First-principles data

Task: estimate the r2SCAN result for the (100) surface plane of GaAl5 (C2/m) (slab thickness = 18.1 Å).
Answer: vacuum work function 4.30 eV

Task: estimate the PBEsol result for Sn3GeSi2N8 (Pm).
Answer: ΔEf -0.25 eV atom⁻¹

Task: estimate the PBEsol result for a Mo_Ta center in TaNbO5 (Pm) (site fraction 1/4).
Answer: a-axis length 3.822 Å, unit-cell parameter b 3.847 Å, lattice constant c 6.778 Å, ⟨d⟩ from the doped site to its 6 NNs 1.941 Å and change in average atomic volume -0.787 %

Q: What does PBEsol give for the (111) surface plane of L12 TiPt3 (Pm-3m) (slab thickness = 11.3 Å)?
A: The vacuum work function is 5.32 eV.
In experiments on it, the work function is 5.02 eV (single crystal, (111) face, ultraviolet photoelectron spectroscopy).

Q: What does HSEsol give for the (010) surface of Na2Ag3Cl5 (C2/m) (3.9 Å film)?
A: The calculated Eg is 4.04 eV.

Task: estimate the PBE result for Mg2ZnS3 (Immm).
Answer: calculated width of the largest electronic gap close to EF 1.398 eV and calculated energy gap between occupied and unoccupied states 1.398 eV

Task: estimate the HSE06 result for the (010) surface plane of InAlO3 (Cc) (slab thickness = 6.1 Å).
Answer: ionization energy 7.54 eV

Task: estimate the PBEsol result for Na2TaNbO6 (R3).
Answer: CBM effective mass 0.61 m_0